1. ordered NbSe1.5Te0.5, freestanding sheet, under an in-plane biaxial strain of +1%: PBE electronic DOS in a window of about ±0.2 eV centered on the Fermi energy 0.859 states/eV per atom, elastic strain energy 1.837 meV/atom, average in-plane stress (tensile positive) 1.007 N/m
2. ordered WS1.5Se0.5 [P3m1, trigonal], +3% axial strain along [11-20] at fixed cross-section: GFN1-xTB (tight binding) directional harmonic mean hole mass ⟨1/mh*⟩⁻¹ 0.678 m0, elastic strain energy 8.997 meV/atom, uniaxial stress (+ tensile, − compressive) 5.279 GPa
3. GeScBiTe4 [I-4m2, tetragonal], uniaxial strain ε = +3% along [001]: PBEsol mean atomic volume 31 Å3/atom
4. half-Heusler HfPdSn [F-43m, cubic]: revPBE compression modulus 117 GPa
5. YScAlN3 [C2/m, monoclinic]: PBEsol unit-cell parameter a 13.77 Å, cell parameter along the b axis 3.216 Å, length of lattice vector c 6.452 Å, ρ 4.852 g/cm^3, ⟨dNN⟩ 2.105 Å, cell angle beta (conventional cell) 103.6 degrees
6. MoGe2 [Pnma]: r2SCAN+rVV10 electronic DOS in a window of about ±0.4 eV centered on the Fermi energy 0.122 states/eV per atom
7. ordered PbSi1.5Ge2.5 [I-4m2, tetragonal]: PBEsol formation energy per atom 0.2 eV atom⁻¹
8. Ge2BiIn3Te8 [Pm, monoclinic]: PET-OMAD-S (machine-learned potential) (remark: doubtful: it relaxed to a cell whose proportions differ from the given one's by over 8%; without LO-TO splitting) top zone-centre optical mode 177 cm-1
9. MnFe2Al [I4/mmm, tetragonal]: PBEsol mean atomic volume 11 Å3/atom
10. Zn2HgS2Se [Cm, monoclinic]: PBE mean atomic volume 23 Å3/atom
11. Li16Ta2N8O [R-3, rhombohedral]: HSE06@PBE computed smallest direct gap 4.638 eV
12. B2 AuMg: PBE mean atomic volume 18 Å3/atom [lab value: volume = 17.31 Å³/atom (diffraction)]
13. ordered Li0.75Na0.25 [Fm-3m, cubic]: MACE-MPA-0 (machine-learned potential) mean atomic volume 24 Å3/atom
14. SnGePb3 [Cm, monoclinic]: PBEsol formation energy per atom 0.2 eV atom⁻¹
15. Al6P5As [P3m1, trigonal], under biaxial strain of +1% in the (0001) plane: PBEsol mean atomic volume 21 Å3/atom
16. PbSi3C3Sn [P3m1]: SevenNet-l3i5 (machine-learned potential) (remark: doubtful: it relaxed to a cell whose proportions differ from the given one's by over 8%; without LO-TO splitting) top zone-centre optical mode 727 cm-1
17. ordered ScMg0.5Cd0.5InO4 [Pm, monoclinic]: HSE03 computed VBM–CBM gap 2.8 eV
18. GeSi2O6 [C222, orthorhombic], in the unit cell of TiSi2O6: PBE computed smallest direct gap 4.013 eV
19. GaAlO3 [R32, rhombohedral], under biaxial strain of -3.6% in the (11-20) plane: MACE-MPA-0 (machine-learned potential) elastic strain energy 33.36 meV/atom, average of the two in-plane principal stresses (tension taken as positive) -16.76 GPa
20. ordered Hf0.5Zr0.5Se2 [Pc, monoclinic], under biaxial strain of -1% in the (010) plane: HSE06@PBE computed smallest direct gap 1.848 eV
21. ordered Mg0.5Cd0.5HfO3 [R3, rhombohedral], under +3.38% shear between [0001] and [11-20]: PBE elastic strain energy 1.953 meV/atom, shearing stress 1.441 GPa
22. Ba3Ni2WO9 [P63/mmc]: PBE+U maximum local spin moment 1.590 Bohr magnetons
23. cubic CaSnO3: r²SCAN mean atomic volume 13 Å3/atom [lab value: volume = 10.97 Å³/atom (diffraction)]
24. RbZn4As3 [P4/mmm, tetragonal]: PET-OMAD-S (machine-learned potential) compression modulus 36 GPa